* Sc2ZnAl (P4/mmm), +1% biaxial strain parallel to (110): DFT-LDA density of states N(E) averaged over approximately E_F ± 0.2 eV 0.667 states/eV per atom, average Fermi velocity 3.335 10⁵ m/s
* Sc3SeTe2 (Immm): HISS+SOC V/N 23.6 Å^3/atom
* Zn2PtO4 (Cmmm): r²SCAN+D3(BJ) V/N 11.2 Å^3/atom
* CaMg2Se3 (Immm): GGA-PBEsol V/N 21.9 Å^3/atom
* ZrPtGa (P63/mmc), +1.5% axial strain in the [11-20] direction: DFT-LDA (remark: doubtful) strain energy 2.540 meV atom⁻¹
* SrPb2S3 (P-3m1): r2SCAN meta-GGA hole effective mass m_h* harmonically averaged over directions 0.307 m₀
* Ca2La4Sn2ON (I4/mmm): r2SCAN meta-GGA volumetric mass density 5.930 g/cm3, mean NN distance 2.687 Å, length of lattice vector a 7.174 Å, c lattice constant 9.828 Å, O-site bond length averaged over the 6 nearest neighbours 2.529 Å
* MgB2SeS3 (Cm), +1.5% biaxial strain parallel to (100): GGA-PBEsol V/N 17.9 Å^3/atom
* BaSrMgTe3 (Cmcm): r²SCAN+D3(BJ)-ATM (remark: doubtful: it includes the strain energy of another functional's geometry) formation energy from the elements -1.70 eV/atom
* MgCd3SeTe3 (Pm): HSE06 hybrid DFT effective mass of electrons 0.13 m₀
* Sc3RhIn3Si2 (P-62m): AM05 (remark: doubtful) density of states N(E) averaged over approximately E_F ± 0.2 eV 0.327 states/eV per atom
* PbIn2S2Te2 (R3m): r²SCAN+rVV10 (remark: without LO-TO splitting) highest optical phonon frequency at Γ 231 cm⁻¹
* KCuO (I4/mmm): HSE06 hybrid DFT length of lattice vector a 9.357 Å, c lattice constant 5.507 Å, volumetric mass density 3.268 g/cm3, mean NN distance 2.129 Å [expt.: a = 9.35, c = 5.44 Å (diffraction); KCuO (KAgO type, I-4m2): density 3.32 g/cm³ (X-ray density)]
* Mg2Al2S3Te2 (P-3m1), P = 4.5 GPa: vdW-DF-cx (remark: without LO-TO splitting) highest optical phonon frequency at Γ 585 cm⁻¹
* Pt4GaSi (P4/mmm): WC formation energy from the elements -0.63 eV/atom
* Mg3O2Se (Cc): SCAN+rVV10 formation energy from the elements -2.33 eV/atom